Simulation summary

formula	space group	system	method	calculated largest gap near EF [eV]	calculated ε(lowest unoccupied) − ε(highest occupied) [eV]	experiment
BiSF	Pnma	neutral F interstitial, 24-atom cell	TASK	1.597	0.840	-
2H-YCuO2	P63/mmc	Ag substituting for Cu, 1 in 8	DD-r²SCANH	4.421	4.421	undoped YCuO2 (phase not stated): optical gap 3.5 eV
M'-yttrium orthotantalate	#13	-	DD-RSH-CAM	7.053	7.053	optical gap 5.1 eV (at an unstated temperature, from absorption and luminescence, on a powder)
tetragonal calcium wolframate	-	Sr_{Ca} center, 12.5% Sr doping	DD-RSH-CAM	7.075	7.075	-